Relaxed structures from a DFT study of interstitial Au in HfO2 (P21/c)

They can include metastable forms and reference structures, such as a clean host or a free molecule. Learned potentials proposed many of the starting structures, and made any amorphous part.

A periodic cell (AuHf24O48, charge -4, net moment 1 μB), relaxed in HSE06 with forces of up to 0.23 eV/Å left:
73
Lattice="5.9776 -5.1817 -5.2301 5.9776 5.1817 -5.2301 3.3847 0 10.4407" pbc="T T T"
O 8.422 0.754 -7.024
Hf 10.178 -0.237 -6.694
Hf 7.375 2.371 -6.357
Hf 7.359 -2.942 -6.196
O 8.997 -1.758 -6.015
O 10.863 1.256 -5.336
O 6.16 -1.206 -5.198
O 11.268 -1.222 -5.094
O 6.143 3.884 -5.089
O 8.054 1.703 -4.519
Hf 9.748 -2.385 -4.176
O 7.636 -3.002 -4.095
Hf 9.758 2.805 -4.127
Hf 6.895 0.185 -3.782
Hf 6.563 -4.891 -3.702
Hf 12.042 0.189 -3.734
O 8.716 -0.743 -3.508
O 5.404 1.35 -2.876
O 10.523 1.296 -2.77
O 5.11 -3.764 -2.666
O 5.795 -1.303 -2.583
O 10.923 -1.32 -2.509
O 5.738 3.885 -2.482
O 8.573 3.038 -2.378
O 2.667 1.154 -2.174
O 7.478 -4.387 -1.843
O 7.59 0.713 -1.831
O 12.776 0.921 -1.829
Hf 9.36 -0.221 -1.568
Hf 4.239 -0.075 -1.597
Hf 14.455 -0.221 -1.493
Hf 6.801 2.491 -1.199
Hf 6.413 -2.776 -1.144
O 3.178 -1.887 -1.014
O 8.234 -1.808 -0.905
O 5.209 1.392 -0.312
O 7.923 3.966 -0.323
O 9.993 1.247 -0.181
O 5.517 -1.299 0.034
O 10.484 -1.273 0.091
Au 2.94 0.131 0.7
O 7.376 1.688 0.695
O 7.225 -3.498 0.762
O 12.261 1.737 0.796
Hf 8.919 -2.404 1.046
Hf 8.932 2.88 1.121
Hf 5.989 0.241 1.379
Hf 11.127 0.19 1.484
O 7.752 -0.874 1.709
O 12.829 -0.905 1.811
O 7.662 4.179 2.044
O 9.613 1.344 2.448
O 9.535 -3.902 2.489
O 4.511 1.41 2.485
O 10.029 -1.39 2.681
O 5.039 -1.302 2.662
O 10.081 3.883 2.724
O 6.832 0.944 3.254
Hf 3.212 -0.314 3.542
Hf 8.483 -0.222 3.61
Hf 5.556 -2.788 4.082
Hf 5.587 2.344 4.06
O 7.25 -1.662 4.383
O 7.23 3.522 4.468
O 9.126 1.268 5.002
O 8.93 -3.874 5.135
O 4.017 1.24 5.072
O 4.484 -1.306 5.284
O 6.384 1.617 5.822
Hf 7.999 -2.297 6.289
Hf 8.007 2.767 6.275
Hf 5.13 0.255 6.665
O 6.82 -0.838 6.966

A periodic cell (AuHf24O48, charge -5, net moment 2 μB), relaxed in HSE06 with forces of up to 0.12 eV/Å left:
73
Lattice="5.9776 -5.1817 -5.2301 5.9776 5.1817 -5.2301 3.3847 0 10.4407" pbc="T T T"
O 8.431 0.77 -7.032
Hf 10.187 -0.247 -6.696
Hf 7.372 2.371 -6.36
Hf 7.372 -3.004 -6.123
O 8.967 -1.707 -5.997
O 10.881 1.231 -5.332
O 6.14 -1.154 -5.213
O 11.269 -1.252 -5.09
O 6.172 3.885 -5.099
O 8.059 1.701 -4.524
Hf 9.671 -2.388 -4.194
Hf 9.788 2.777 -4.122
O 7.44 -2.877 -3.987
Hf 6.895 0.189 -3.782
Hf 6.59 -4.839 -3.731
Hf 12.043 0.167 -3.733
O 8.72 -0.717 -3.498
O 5.408 1.36 -2.876
O 10.535 1.284 -2.756
O 5.105 -3.755 -2.646
O 5.775 -1.267 -2.561
O 10.935 -1.313 -2.491
O 5.743 3.892 -2.494
O 8.565 3.048 -2.407
O 2.673 1.149 -2.185
O 7.497 -4.403 -1.839
O 7.592 0.72 -1.822
O 12.789 0.917 -1.842
Hf 9.367 -0.224 -1.565
Hf 4.229 -0.078 -1.611
Hf 14.481 -0.214 -1.5
Hf 6.427 -2.788 -1.159
Hf 6.776 2.487 -1.197
O 3.176 -1.874 -0.987
O 8.245 -1.814 -0.912
O 5.172 1.367 -0.308
O 7.928 3.948 -0.338
O 9.989 1.246 -0.175
O 5.557 -1.344 0.044
O 10.49 -1.271 0.086
Au 2.975 0.117 0.69
O 7.361 1.684 0.687
O 7.241 -3.522 0.753
O 12.26 1.745 0.804
Hf 8.924 -2.405 1.049
Hf 8.931 2.873 1.113
Hf 5.965 0.218 1.379
Hf 11.127 0.187 1.493
O 7.74 -0.889 1.706
O 12.824 -0.911 1.816
O 7.668 4.165 2.042
O 9.608 1.347 2.446
O 9.537 -3.914 2.47
O 4.507 1.412 2.478
O 10.02 -1.363 2.645
O 5.074 -1.327 2.685
O 10.093 3.874 2.712
O 6.831 0.947 3.244
Hf 3.229 -0.324 3.518
Hf 8.488 -0.226 3.597
Hf 5.579 -2.799 4.095
Hf 5.595 2.347 4.053
O 7.251 -1.656 4.388
O 7.242 3.531 4.47
O 9.126 1.291 4.995
O 8.851 -3.873 5.132
O 4.034 1.241 5.064
O 4.48 -1.309 5.28
O 6.401 1.618 5.817
Hf 8.04 -2.296 6.287
Hf 8.024 2.785 6.269
Hf 5.137 0.258 6.655
O 6.812 -0.855 6.966

A periodic cell (AuHf24O48, charge -5), relaxed in HSE06 with forces of up to 0.19 eV/Å left:
73
Lattice="5.9776 -5.1817 -5.2301 5.9776 5.1817 -5.2301 3.3847 0 10.4407" pbc="T T T"
O 8.419 0.766 -7.012
Hf 10.171 -0.242 -6.67
Hf 7.391 2.392 -6.334
Hf 7.395 -3.012 -6.152
O 8.983 -1.749 -6.007
O 10.882 1.251 -5.336
O 6.14 -1.198 -5.206
O 11.253 -1.22 -5.079
O 6.075 3.858 -5.067
O 8.057 1.724 -4.508
Hf 9.72 -2.407 -4.177
O 7.627 -2.948 -4.053
Hf 9.785 2.835 -4.134
Hf 6.91 0.179 -3.801
Hf 6.515 -4.907 -3.709
Hf 12.041 0.185 -3.738
O 8.741 -0.715 -3.521
O 5.422 1.337 -2.891
O 10.539 1.295 -2.767
O 5.091 -3.741 -2.653
O 5.804 -1.287 -2.593
O 10.934 -1.324 -2.503
O 5.729 3.872 -2.463
O 8.621 3.027 -2.342
O 2.726 1.228 -2.227
O 7.469 -4.408 -1.863
O 7.596 0.707 -1.836
O 12.789 0.929 -1.831
Hf 9.37 -0.222 -1.579
Hf 4.256 -0.057 -1.593
Hf 14.456 -0.225 -1.475
Hf 6.42 -2.781 -1.166
Hf 6.818 2.49 -1.202
O 3.232 -1.896 -1.015
O 8.258 -1.824 -0.925
O 5.213 1.416 -0.332
O 7.913 3.986 -0.318
O 9.996 1.239 -0.178
O 5.589 -1.318 0.019
O 10.487 -1.273 0.093
Au 2.868 0.075 0.645
O 7.38 1.689 0.677
O 7.242 -3.515 0.752
O 12.257 1.74 0.796
Hf 8.915 -2.394 1.048
Hf 8.925 2.883 1.124
Hf 5.938 0.23 1.362
Hf 11.117 0.191 1.495
O 7.734 -0.883 1.702
O 12.826 -0.903 1.824
O 7.665 4.169 2.06
O 9.616 1.359 2.446
O 9.554 -3.902 2.508
O 4.476 1.405 2.507
O 10.009 -1.356 2.652
O 5.063 -1.303 2.668
O 10.086 3.887 2.736
O 6.825 0.963 3.216
Hf 3.21 -0.309 3.517
Hf 8.475 -0.218 3.594
Hf 5.557 -2.789 4.085
Hf 5.578 2.337 4.054
O 7.235 -1.644 4.389
O 7.199 3.532 4.485
O 9.136 1.272 4.987
O 4.02 1.237 5.088
O 8.899 -3.877 5.153
O 4.483 -1.311 5.295
O 6.403 1.558 5.772
Hf 8.005 -2.286 6.29
Hf 7.969 2.74 6.293
Hf 5.126 0.255 6.674
O 6.806 -0.848 6.988

A periodic cell (AuHf24O48, charge -4, net moment 1 μB), relaxed in DD-RSH-CAM with forces of up to 0.11 eV/Å left:
73
Lattice="5.9776 -5.1817 -5.2301 5.9776 5.1817 -5.2301 3.3847 0 10.4407" pbc="T T T"
O 8.43 0.765 -7.035
Hf 10.176 -0.236 -6.693
Hf 7.378 2.371 -6.355
Hf 7.363 -2.938 -6.199
O 8.991 -1.748 -6.008
O 10.874 1.256 -5.338
O 6.144 -1.201 -5.193
O 11.256 -1.215 -5.088
O 6.125 3.888 -5.086
O 8.058 1.699 -4.521
Hf 9.745 -2.374 -4.175
O 7.636 -3 -4.107
Hf 9.759 2.794 -4.118
Hf 6.898 0.181 -3.781
Hf 6.556 -4.883 -3.702
Hf 12.045 0.185 -3.735
O 8.71 -0.748 -3.498
O 5.408 1.347 -2.885
O 10.532 1.295 -2.771
O 5.117 -3.762 -2.667
O 5.787 -1.301 -2.582
O 10.918 -1.317 -2.502
O 5.736 3.891 -2.483
O 8.579 3.036 -2.365
O 2.675 1.167 -2.188
O 7.478 -4.385 -1.848
O 7.592 0.713 -1.841
O 12.785 0.93 -1.844
Hf 9.357 -0.222 -1.57
Hf 4.238 -0.068 -1.597
Hf 14.449 -0.219 -1.494
Hf 6.8 2.486 -1.206
Hf 6.414 -2.773 -1.14
O 3.176 -1.885 -0.996
O 8.227 -1.8 -0.892
O 5.221 1.388 -0.315
O 7.918 3.959 -0.32
O 10.007 1.244 -0.186
O 5.512 -1.306 0.041
O 10.475 -1.274 0.097
Au 2.943 0.124 0.693
O 7.39 1.68 0.677
O 7.23 -3.505 0.754
O 12.268 1.729 0.782
Hf 8.915 -2.404 1.046
Hf 8.928 2.876 1.126
Hf 5.995 0.238 1.378
Hf 11.133 0.188 1.486
O 7.745 -0.884 1.723
O 12.826 -0.911 1.821
O 7.657 4.171 2.05
O 9.623 1.341 2.442
O 9.545 -3.906 2.485
O 4.522 1.413 2.476
O 10.016 -1.383 2.679
O 5.026 -1.299 2.667
O 10.07 3.881 2.727
O 6.837 0.953 3.24
Hf 3.205 -0.317 3.555
Hf 8.48 -0.219 3.609
Hf 5.561 -2.786 4.081
Hf 5.588 2.345 4.056
O 7.241 -1.651 4.395
O 7.219 3.53 4.479
O 9.136 1.272 4.997
O 8.936 -3.872 5.132
O 4.028 1.242 5.073
O 4.476 -1.314 5.292
O 6.392 1.603 5.805
Hf 7.997 -2.299 6.286
Hf 8 2.763 6.274
Hf 5.136 0.254 6.665
O 6.813 -0.849 6.982

A periodic cell (AuHf24O48, charge -5, net moment 2 μB), relaxed in DD-RSH-CAM with forces of up to 0.14 eV/Å left:
73
Lattice="5.9776 -5.1817 -5.2301 5.9776 5.1817 -5.2301 3.3847 0 10.4407" pbc="T T T"
O 8.44 0.783 -7.045
Hf 10.185 -0.242 -6.698
Hf 7.375 2.373 -6.359
Hf 7.377 -2.998 -6.129
O 8.966 -1.692 -5.989
O 10.888 1.231 -5.333
O 6.125 -1.15 -5.205
O 11.26 -1.246 -5.086
O 6.156 3.89 -5.097
O 8.063 1.691 -4.529
Hf 9.671 -2.383 -4.197
Hf 9.786 2.768 -4.114
O 7.442 -2.881 -4.004
Hf 6.897 0.185 -3.78
Hf 6.588 -4.834 -3.735
Hf 12.048 0.165 -3.734
O 8.713 -0.728 -3.485
O 5.412 1.358 -2.886
O 10.543 1.281 -2.758
O 5.116 -3.754 -2.647
O 5.77 -1.269 -2.56
O 10.928 -1.309 -2.486
O 5.738 3.895 -2.493
O 8.566 3.05 -2.402
O 2.678 1.15 -2.194
O 12.795 0.926 -1.855
O 7.498 -4.398 -1.843
O 7.596 0.724 -1.834
Hf 9.364 -0.224 -1.564
Hf 4.229 -0.075 -1.612
Hf 14.476 -0.209 -1.502
Hf 6.428 -2.786 -1.152
Hf 6.778 2.483 -1.202
O 3.172 -1.869 -0.97
O 8.238 -1.804 -0.897
O 5.186 1.359 -0.312
O 7.926 3.939 -0.337
O 10.001 1.244 -0.18
O 5.551 -1.352 0.051
O 10.481 -1.273 0.091
O 7.245 -3.528 0.747
Au 2.981 0.112 0.692
O 7.371 1.677 0.674
O 12.266 1.736 0.792
Hf 8.92 -2.405 1.05
Hf 8.926 2.868 1.115
Hf 5.971 0.214 1.38
Hf 11.131 0.185 1.493
O 7.733 -0.899 1.721
O 12.821 -0.917 1.825
O 7.665 4.161 2.046
O 9.617 1.345 2.442
O 9.546 -3.918 2.463
O 4.517 1.414 2.471
O 10.009 -1.353 2.645
O 5.063 -1.326 2.693
O 10.081 3.872 2.714
O 6.836 0.953 3.235
Hf 3.221 -0.327 3.529
Hf 8.484 -0.223 3.6
Hf 5.598 2.348 4.049
Hf 5.582 -2.799 4.095
O 7.243 -1.648 4.399
O 7.234 3.539 4.477
O 9.136 1.295 4.99
O 8.854 -3.868 5.13
O 4.044 1.244 5.064
O 4.472 -1.315 5.287
O 6.405 1.611 5.805
Hf 8.034 -2.298 6.285
Hf 8.019 2.784 6.266
Hf 5.144 0.256 6.657
O 6.807 -0.865 6.979

A periodic cell (AuHf24O48, charge -5), relaxed in DD-RSH-CAM with forces of up to 0.14 eV/Å left:
73
Lattice="5.9776 -5.1817 -5.2301 5.9776 5.1817 -5.2301 3.3847 0 10.4407" pbc="T T T"
O 8.428 0.775 -7.025
Hf 10.17 -0.241 -6.671
Hf 7.398 2.392 -6.335
Hf 7.4 -3.01 -6.163
O 8.983 -1.744 -6
O 10.893 1.246 -5.338
O 6.124 -1.192 -5.198
O 11.237 -1.215 -5.066
O 6.055 3.865 -5.06
O 8.065 1.71 -4.517
Hf 9.716 -2.397 -4.171
O 7.629 -2.953 -4.077
Hf 9.782 2.828 -4.128
Hf 6.911 0.177 -3.8
Hf 6.513 -4.907 -3.71
Hf 12.041 0.187 -3.734
O 8.732 -0.728 -3.502
O 5.426 1.335 -2.905
O 10.546 1.296 -2.766
O 5.102 -3.741 -2.655
O 5.799 -1.287 -2.589
O 10.925 -1.313 -2.491
O 5.725 3.875 -2.456
O 8.618 3.028 -2.346
O 2.735 1.234 -2.238
O 7.472 -4.4 -1.869
O 7.603 0.715 -1.85
O 12.794 0.938 -1.841
Hf 9.368 -0.22 -1.573
Hf 4.257 -0.055 -1.599
Hf 14.452 -0.221 -1.474
Hf 6.418 -2.78 -1.157
Hf 6.818 2.482 -1.208
O 3.235 -1.898 -1.001
O 8.248 -1.81 -0.907
O 5.232 1.4 -0.343
O 7.913 3.971 -0.322
O 10.011 1.236 -0.182
O 5.582 -1.329 0.031
O 10.476 -1.277 0.1
Au 2.869 0.078 0.636
O 7.246 -3.522 0.745
O 7.389 1.682 0.668
O 12.263 1.733 0.786
Hf 8.91 -2.394 1.05
Hf 8.918 2.881 1.13
Hf 5.941 0.226 1.362
Hf 11.12 0.189 1.495
O 7.723 -0.893 1.718
O 12.822 -0.91 1.832
O 7.665 4.174 2.06
O 9.625 1.356 2.44
O 9.566 -3.903 2.505
O 4.492 1.415 2.495
O 5.05 -1.297 2.678
O 9.997 -1.347 2.652
O 10.072 3.883 2.741
O 6.83 0.968 3.207
Hf 3.201 -0.314 3.523
Hf 8.471 -0.214 3.598
Hf 5.581 2.339 4.05
Hf 5.561 -2.785 4.089
O 7.228 -1.636 4.401
O 7.191 3.536 4.488
O 9.149 1.278 4.979
O 4.029 1.239 5.086
O 8.904 -3.871 5.15
O 4.472 -1.315 5.304
O 6.408 1.55 5.759
Hf 8.001 -2.288 6.291
Hf 7.963 2.739 6.29
Hf 5.133 0.255 6.672
O 6.8 -0.857 7
